DFT results

- 10H-SiC (P3m1), +1% axial strain in the [1-100] direction: r²SCAN atomic volume 10.4 Å³ per atom; vs lab value: unstrained SiC (P3m1): volume = 10.34 Å³/atom (diffraction)
- TiVO4 (Pmmm), (001) biaxial strain, ε∥ = -1.5%, ε⊥ = 0: GGA-PBE magnetization M 0.17 μ_B/atom
- ordered HgS0.5Te0.5 (P-4m2), +1% axial strain in the [001] direction: PET-OMAD-S+D3(BJ) (machine-learned potential) atomic volume 28.8 Å³ per atom
- CoAg (P3m1): EAM (force field) atomic volume 14.3 Å³ per atom
- BiVO4 (Cmmm): PET-OMAD-S (machine-learned potential) modulus of rigidity (Hill average) 68.71 GPa, VRH-averaged elastic modulus E 180.0 GPa
- Ba2ZrTiO6 (P4/mmm), +1.5% biaxial strain in the (001) plane: GGA-PBEsol out-of-plane strain ε⊥ for the (001) orientation -0.832 %
- TiReSe4, isolated sheet: PBEsol+SOC density of electronic states g(E) within roughly 0.2 eV on either side of the Fermi level 0.406 states/eV per atom
- Rb6BiAs (P4/mmm): MACE-MPA-0 (machine-learned potential) atomic volume 42.4 Å³ per atom
- ordered AlP0.5As0.5 (P3m1): HSE06@PBE calculated VBM–CBM gap 2.40 eV
- La3LuO4Cl4 (I4mm): HSE06@PBE calculated Eg^dir 6.557 eV
- Pb3SnRu2O9 (P4/mmm), +2% biaxial strain in the (100) plane: GGA-PBEsol density of electronic states g(E) within roughly 0.4 eV on either side of the Fermi level 0.405 states/eV per atom, spin polarization near EF -14.14 %, largest single-site spin moment (m_max) 0.931 μ_B, strain energy per atom 10.43 meV per atom, mean in-plane stress (negative in compression) 6.123 GPa
- Zn3P2 (Ia-3), +2% biaxial strain in the (001) plane: GGA-PBE atomic volume 19.2 Å³ per atom; vs lab value: unstrained Zn3P2 (P42/nmc): volume = 18.59 Å³/atom (diffraction)